Simulation summary

With r²SCAN, we obtain for Cu2Sb in P4/nmm (+0.75% biaxial strain in the (001) plane) a V/N of 16.3 A^3/atom. Experimentally, unstrained Cu2Sb (P4/nmm) has a volume of 16.28 Å³/atom (diffraction).